* tetragonal MgLa₂Zn₃Al₄ (P4̄m2, No. 115), neutral missing Al atom (site 3 of 3), 30-atom cell, from the pure elements: r2SCAN ΔEf 1.01 eV
* ZrTaC (C2/m): HSE06 (remark: doubtful: it includes the strain energy of another functional's geometry) formation energy from the elements -0.71 eV/atom
* tetragonal HfW₃N₂ (P4mm, No. 99), O-for-N substitution (next to 4 Hf and 2 W), 1 in 8: AM05 electronic DOS in a window of about ±0.4 eV centered on the Fermi energy 0.339 states/eV per atom
* cubic TaMnRuGa (F4̄3m, No. 216), (110) facet, 8.5 Å film: r2SCAN net magnetization 0.46 μB per atom
* rhombohedral Ta₇Ni₆ (R3̄m, No. 166), W-for-Ta substitution (15-fold site), 1 in 28: BEEF-vdW (remark: doubtful: it includes the strain energy of another functional's geometry) substitutional energy 0.50 eV
* trigonal Ag₂CrO₂ (P3̄m1, No. 164), (101̄0) facet, 10.1 Å film: PBEsol+U (remark: doubtful: it includes the strain energy of another functional's geometry) surface energy γ 1.14 J/m²
* Rh2NiIn3 (P-3m1), (10-10) surface, 7.8 Å film: PBEsol theoretical electronic band gap 0.00 eV
* cubic calcium hexafluorotitanate (Fm3̄m, No. 225), (001) facet, 8.2 Å film: HSE06 surface energy γ 0.27 J/m²
* hexagonal VGaO₃ (P6₃/mmc, No. 194), (101̄0) facet, 10.9 Å film: r2SCAN largest local spin magnetic moment μ_spin 1.686 μB
* TiIrAu (C2/m), (100) surface, 8.7 Å film: PBEsol surface energy γ 2.16 J/m²
* monoclinic SrCuMnTe₃ (P2₁/m, No. 11), (010) facet, 8.3 Å film: LDA workfunction 4.48 eV
* trigonal Ba₃FeSb₂O₆ (P3̄m1, No. 164): r2SCAN (remark: not the ground state) unit-cell edge length a 5.834 Å, c lattice constant 6.951 Å
* monoclinic Ni₇Zn₃ (C2/m, No. 12), (100) facet, 12.4 Å film: HSE06 (remark: doubtful: it includes the strain energy of another functional's geometry) surface energy γ 1.26 J/m²
* trigonal Y₂Cu₂GeSn (P3m1, No. 156), (112̄0) facet, 4.4 Å film: LDA ionization potential (IP) 3.43 eV
* triclinic Mg₄SiGe₃P₂As₆ (P1, No. 1): r2SCAN cell volume per atom 23.6 A^3/atom
* GdCr2Si2 (I4/mmm), (100) surface, 5.7 Å film: mBEEF (remark: doubtful: it includes the strain energy of another functional's geometry) surface energy γ 1.34 J/m²
* tetragonal HfGeS (P4/nmm, No. 129): SCAN+rVV10 electronic DOS in a window of about ±0.2 eV centered on the Fermi energy 0.153 states/eV per atom
* Pd5Cu4 (I4/mmm), (101) surface, 6.7 Å film: MEAM (force field) surface energy γ 1.49 J/m²
* HfTaV2Ge2 (P4mm), neutral Ta vacancy, 24-atom cell, from the pure elements: r2SCAN ΔEf 2.74 eV
* tetragonal HfNiGe₂ (P4/nmm, No. 129), (100) facet, 3.8 Å film: PBEsol (remark: doubtful) electronic DOS in a window of about ±0.2 eV centered on the Fermi energy 0.836 states/eV per atom
* cubic ZrCu₂Ga (Fm3̄m, No. 225), Hg-for-Ga substitution, 1 in 8: rev-vdW-DF2 electronic DOS in a window of about ±0.4 eV centered on the Fermi energy 0.289 states/eV per atom
* rhombohedral CuP₂BiSe₆ (R3̄, No. 148), 2D form, 2 layers: HSEsol theoretical smallest valence-to-conduction band gap at the same k-point 2.439 eV; vs experiment: bulk CuP2BiSe6 (P-31c): band gap = 1.2 eV (powder, 295 K, diffuse reflectance)
* tetragonal Sr₂MgIr₄Ge₃ (P4̄m2, No. 115), Zn-for-Mg substitution, 1 in 4: PBEsol substitutional energy 0.06 eV
* trigonal ScCoZn (P31m, No. 157): PBEsol unit-cell edge length a 6.568 Å, c lattice constant 3.557 Å